## Cd2SeTe (space group P-4m2, tetragonal)
optB88-vdW results
lowest optical phonon frequency at Γ (imaginary shown as negative): 24.78 cm^-1

## 2H-WTe2 (space group P6_3/mmc, hexagonal)
rVV10 results
lowest optical phonon frequency at Γ (imaginary shown as negative): 21.28 cm^-1

## MgGaP2C2 (space group Pmm2)
PET-OMAD-S (machine-learned potential) results
lowest optical phonon frequency at Γ (imaginary shown as negative): -63.40 cm^-1

## GeTi2SnS6 (space group P4/mmm, tetragonal)
PET-OMAD-S (machine-learned potential) results
lowest optical phonon frequency at Γ (imaginary shown as negative): -189.7 cm^-1

## Sn3NiAu2 (space group R-3c, rhombohedral)
PBEsol results
lowest optical phonon frequency at Γ (imaginary shown as negative): 44.30 cm^-1

## wurtzite AlN (space group P6_3mc, hexagonal), external pressure of 3 GPa
PBE results
lowest optical phonon frequency at Γ (imaginary shown as negative): 235.8 cm^-1
one-third of the trace of the high-frequency dielectric tensor: 4.532
directionally averaged long-wavelength refractive index: 2.129
birefringence n∥ − n⊥ relative to the optic axis: 0.051
lab value: AlN (P63mc) at ambient pressure: electronic permittivity 4.6, refractive index 2.15 (at 413.3 nm)

## InGa2SbBi2 (space group P3m1, trigonal)
PET-OMAD-S (machine-learned potential) results
lowest optical phonon frequency at Γ (imaginary shown as negative): 23.04 cm^-1

## AlScY6N8 (space group P2/m, monoclinic)
PET-MAD-S 1.6 (machine-learned potential) results
lowest optical phonon frequency at Γ (imaginary shown as negative): -120.3 cm^-1

## RbLaS2 (space group R-3m), -2.4% biaxial strain in the (10-10) plane
r2SCAN results
lowest optical phonon frequency at Γ (imaginary shown as negative): 75.70 cm^-1
one-third of the trace of the high-frequency dielectric tensor: 4.386
directionally averaged long-wavelength refractive index: 2.094

## BiAlPAs (space group P3m1)
PBE results
lowest optical phonon frequency at Γ (imaginary shown as negative): 41.94 cm^-1

## MoTiN2 (space group R-3m, rhombohedral)
MACE-MPA-0 (machine-learned potential) results
lowest optical phonon frequency at Γ (imaginary shown as negative): -118.7 cm^-1

## NiSi2 (space group Fm-3m, cubic), ε_biax = +2% in the (111) plane, all other strains zero
PBE results
lowest optical phonon frequency at Γ (imaginary shown as negative): 268.1 cm^-1

## GaIn2As3 (space group Imm2, orthorhombic), shear strain of +4.5% between the [001] and [100] directions
PBE results
lowest optical phonon frequency at Γ (imaginary shown as negative): 51.60 cm^-1

## SrBa2O3 (space group P-3m1, trigonal), external pressure of 3 GPa
PBE results
lowest optical phonon frequency at Γ (imaginary shown as negative): 61.54 cm^-1
one-third of the trace of the high-frequency dielectric tensor: 4.178

## alpha-quartz SiO2 (space group P3121), -2% biaxial strain in the (0001) plane
BKS (force field) results
lowest optical phonon frequency at Γ (imaginary shown as negative): 179.4 cm^-1

## Sn2Si4CGe5 (space group P1)
PET-OMAD-S (machine-learned potential) results
lowest optical phonon frequency at Γ (imaginary shown as negative): 37.95 cm^-1

## TiSi (space group Cmmm, orthorhombic), -0.8% (010) biaxial strain
PBE results
lowest optical phonon frequency at Γ (imaginary shown as negative): 128.9 cm^-1

## AlInO2 (space group P6_3/mmc, hexagonal)
PBEsol results
lowest optical phonon frequency at Γ (imaginary shown as negative): 46.63 cm^-1

## cubic AlAs, shear strain of +4.5% between the [001] and [110] directions
PBE results
lowest optical phonon frequency at Γ (imaginary shown as negative): 339.3 cm^-1
one-third of the trace of the high-frequency dielectric tensor: 9.598
lab value: unstrained AlAs (F-43m): electronic permittivity 8.16

## cubic perovskite SnSrO3
PBEsol results
lowest optical phonon frequency at Γ (imaginary shown as negative): 60.67 cm^-1

## SrAgOF (space group P4/nmm), at 2 GPa
PBE results
lowest optical phonon frequency at Γ (imaginary shown as negative): -161.1 cm^-1

## BiK4AsO5 (space group Amm2, orthorhombic)
PBEsol+D3 results
lowest optical phonon frequency at Γ (imaginary shown as negative): -61.67 cm^-1

## MoS2, two-dimensional (2D) nanosheet
PET-OMat-S (machine-learned potential) results
lowest optical phonon frequency at Γ (imaginary shown as negative): 275.9 cm^-1

## rhombohedral TiBaO3
PBE results
lowest optical phonon frequency at Γ (imaginary shown as negative): 153.0 cm^-1

## TiZrO4 (space group P-4m2, tetragonal)
PET-MAD-S 1.6 (machine-learned potential) results
lowest optical phonon frequency at Γ (imaginary shown as negative): -157.5 cm^-1

## zinc-blende CdTe (space group F-43m), -1.5% biaxial strain in the (001) plane
Stillinger-Weber (force field) results
lowest optical phonon frequency at Γ (imaginary shown as negative): 170.8 cm^-1

## BiLaCs (space group I4/mmm, tetragonal)
MACE-MPA-0 (machine-learned potential) results
lowest optical phonon frequency at Γ (imaginary shown as negative): 38.18 cm^-1

## Nb2RuN3 (space group I4/mmm, tetragonal)
MACE-MPA-0 (machine-learned potential) results
remark: doubtful: it relaxed to a cell whose proportions differ from the given one's by over 8%
lowest optical phonon frequency at Γ (imaginary shown as negative): -171.2 cm^-1

## Sn6NiCo2 (space group P-3m1, trigonal)
PET-OMat-S (machine-learned potential) results
lowest optical phonon frequency at Γ (imaginary shown as negative): 58.31 cm^-1

## CdCl2, two-dimensional (2D) nanosheet
PBE results
lowest optical phonon frequency at Γ (imaginary shown as negative): 115.3 cm^-1

## HfZrSn2S8 (space group C2/m)
MACE-MPA-0+D3(BJ) (machine-learned potential) results
lowest optical phonon frequency at Γ (imaginary shown as negative): 43.53 cm^-1

## Mg3HgS3Se (space group P3m1, trigonal)
PBE results
lowest optical phonon frequency at Γ (imaginary shown as negative): 30.53 cm^-1